B3O4Cl (C2) by r²SCAN+rVV10 → net spin moment 0.00 Bohr magnetons per atom
SrBeO2 (C2/c), spin-restricted by r²SCAN → K0 119 GPa
LuFeO2(OH)2 (Cc) by r²SCAN+U → maximum altermagnetic spin splitting 0.26 eV, average altermagnetic (AM) splitting of opposite-spin bands 0.041 eV, energy gain of the most stable altermagnetic configuration over the lowest non-altermagnetic one 4.7 meV per magnetic atom
KCrSnO4 (Pm) by r²SCAN+U → volume per atom 14.8 Å^3/atom
CrWO3F (C2) by r²SCAN+U → net spin moment 0.00 Bohr magnetons per atom
B2 RbF by HSE06 → calculated band gap 8.61 eV; vs experiment: RbF (Fm-3m): band gap = 10.3 eV
Sr3Al2O5Cl2 (I4/mmm), spin-restricted by r²SCAN → modulus of rigidity (G) 48 GPa, elastic modulus 113 GPa
YbMgSi (P-62m) by r²SCAN → net spin moment 0.00 Bohr magnetons per atom
Mn2V4O13 (C2/m) by r²SCAN+U → crystal density 3.71 g/cm^3, formation energy with respect to competing phases 104 meV atom⁻¹
NpCoC2 (P4/nmm) by r²SCAN → maximum on-site magnetic moment 2.80 Bohr magnetons, μ0M 0.00 T, absolute spin polarisation at the Fermi level 0.0 %, energy of the lowest non-ferromagnetic order relative to the ferromagnetic state -29.7 meV per magnetic atom
LiMoO2 (I41/amd) by r²SCAN+U → crystal density 5.65 g/cm^3, formation energy with respect to competing phases -41 meV atom⁻¹
U2Pt2In (P4/mbm), no spin by r²SCAN → modulus of rigidity (G) 38 GPa, elastic modulus 106 GPa